Simulation summary

Crystal & Symmetry & System & Theory & Remark & Result & lab value \\
\hline
LaYScBiO₆ & Pm, no. 6 & - & GGA-PBEsol & - & formation energy -2.83 eV/atom & - \\
NbZrN₂ & P6̄m2, no. 187 & - & r²SCAN+SOC & - & volume 11.3 Å³/atom & - \\
Sn2WMoS8 & Pmm2 & -1.5% uniaxial strain along [100] & PBE+D3(BJ) & - & density of states within about 0.4 eV of the Fermi level 0.351 states/eV per atom; energy relative to the unstrained cell 2.191 meV/atom; uniaxial stress, positive in tension -1.325 GPa & - \\
Sc₃In₂Ga₃ & P6̄m2, no. 187 & - & GGA-PBE & - & volume 21.6 Å³/atom & - \\
NaAlH₄ & P4₂/nmc, no. 137 & - & GGA-PBEsol & - & density 1.185 g/cm³; mean distance to the nearest neighbour 1.776 Å; lattice constant c 6.112 Å; mean distance from the Al site to its 4 nearest neighbours 1.636 Å & NaAlH4 (I41/a): density 1.24 g/cm³ (298 K) \\
YAl₃N₄ & C2/m, no. 12 & - & SevenNet-0+D3(BJ) (machine-learned potential) & - & volume 10.2 Å³/atom & - \\
MnCo₃ & Pm3̄m, no. 221 & - & GGA-PBEsol & - & elastic constant C12 115.7 GPa; elastic constant C44 225.8 GPa; largest spin moment on one atom 2.076 μB; Poisson's ratio (Hill average) 0.155; longitudinal speed of sound in a polycrystal 6.592 km/s; transverse speed of sound in a polycrystal 4.211 km/s & Co0.75Mn0.25 (alloy, Fm-3m): ordered moment 0.6 μB (for Co, average moment) \\
Cd₂SnGeO₆ & R3, no. 146 & - & GGA-PBEsol & doubtful & lattice constant c 13.45 Å & - \\